Simulation summary

Heusler NbCo2Al (-0.8% biaxial strain in the (001) plane) was studied in PBEsol, where its atomic volume equals 12.7 Å³ per atom.

Al3P2As in P3m1 (+2.25% biaxial strain in the (0001) plane) was studied in r²SCAN, where its atomic volume equals 22.0 Å³ per atom.

Within PBEsol, SbAlPAs in R3m is found to have an atomic volume of 25.8 Å³ per atom.

Within r²SCAN, In2C3N6 in C2/m (-3% uniaxial strain along [100]) is found to have an atomic volume of 11.5 Å³ per atom.

As measured, unstrained V2O3 (R-3c) has a volume of 9.88 Å³/atom (diffraction). rhombohedral vanadium(III) oxide (-3% biaxial strain in the (10-10) plane) was studied in MACE-MPA-0 (machine-learned potential), where its atomic volume equals 10.4 Å³ per atom.

TiNbRh4Al2 in Pmm2 was studied in r²SCAN, where its atomic volume equals 14.7 Å³ per atom.

In experiments on In2Ge2O7 (C2/m) at ambient pressure, the volume is 12.54 Å³/atom (diffraction). indium germanate in C2/m (at 12 GPa) was studied in LDA, where its atomic volume equals 11.7 Å³ per atom.

Zr4V4SiGe3 in I4mm was studied in r²SCAN, where its atomic volume equals 16.7 Å³ per atom.

Ti2CSb in R-3m was studied in PET-OMat-S (machine-learned potential), where its atomic volume equals 15.4 Å³ per atom.

LaYCoNiSe6 in R3 was studied in AM05, where its atomic volume equals 19.8 Å³ per atom.

When unstrained La2O3 (Ia-3) is measured, the volume is 18.62 Å³/atom (diffraction). Within LDA, A-lanthana (-0.75% uniaxial strain along [1-100]) is found to have an atomic volume of 15.5 Å³ per atom.

CrGa4 in Im-3m was studied in HSE06, where its atomic volume equals 17.6 Å³ per atom.

Experiment gives WIr3 (P63/mmc) a volume of 14.35 Å³/atom (diffraction). D019 WIr3 was studied in r²SCAN, where its atomic volume equals 14.4 Å³ per atom.

Within r²SCAN, RbCdYBr6 in P312 is found to have an atomic volume of 38.1 Å³ per atom.

Within LDA, Rb3Ag2I5 in Immm is found to have an atomic volume of 34.4 Å³ per atom.

Experimentally, unstrained GdTaO4 (P2/c) has a volume of 12.61 Å³/atom (diffraction). Within PET-OMat-S (machine-learned potential), gadolinium tantalate in P2/c (-1% biaxial strain in the (001) plane) is found to have an atomic volume of 12.8 Å³ per atom.

Within r²SCAN, Cr2FeAl in Pmmm (remark: doubtful: it relaxed to a cell whose proportions differ from the given one's by over 8%) is found to have an atomic volume of 13.0 Å³ per atom.

Co2Sn2Ge in P-3m1 was studied in PBEsol, where its atomic volume equals 16.0 Å³ per atom.

Experiment gives ZrTiSe4 (P2/m) a volume of 23.13 Å³/atom (diffraction). Within rVV10, ZrTiSe4 in P2/m is found to have an atomic volume of 24.2 Å³ per atom.

Within r2SCAN+SOC, LaCeIr2Ga6 in Amm2 (+2% biaxial strain in the (001) plane) is found to have an atomic volume of 19.8 Å³ per atom.

Pd2CuZn in P-1 was studied in HSE06, where its atomic volume equals 14.1 Å³ per atom.

Within HSE06, RhSi2 in Fm-3m is found to have an atomic volume of 14.8 Å³ per atom.

Within MACE-MPA-0 (machine-learned potential), HfFeIrTl in F-43m is found to have an atomic volume of 16.8 Å³ per atom.

Within rVV10+U, Ti4ZnInN2 in P-6m2 is found to have an atomic volume of 14.4 Å³ per atom.

Within HSE06, MoW3N8 in P-6m2 is found to have an atomic volume of 9.3 Å³ per atom.

AgAuAl2 in P4mm was studied in r²SCAN, where its atomic volume equals 16.5 Å³ per atom.

Within HSE06, TiHfGa6 in P4/mmm is found to have an atomic volume of 16.3 Å³ per atom.

ZrCoAl5 in P4/mmm was studied in AM05, where its atomic volume equals 15.8 Å³ per atom.

Within r²SCAN, TaVC in Cm is found to have an atomic volume of 12.4 Å³ per atom.

Within PBEsol, HgSn2ZnTe4 in C2/m is found to have an atomic volume of 27.6 Å³ per atom.

Within LDA, FeNi2Ge in Fm-3m is found to have an atomic volume of 11.0 Å³ per atom.

Be3SO2 in Cmc21 was studied in SevenNet-l3i5 (machine-learned potential), where its atomic volume equals 9.0 Å³ per atom.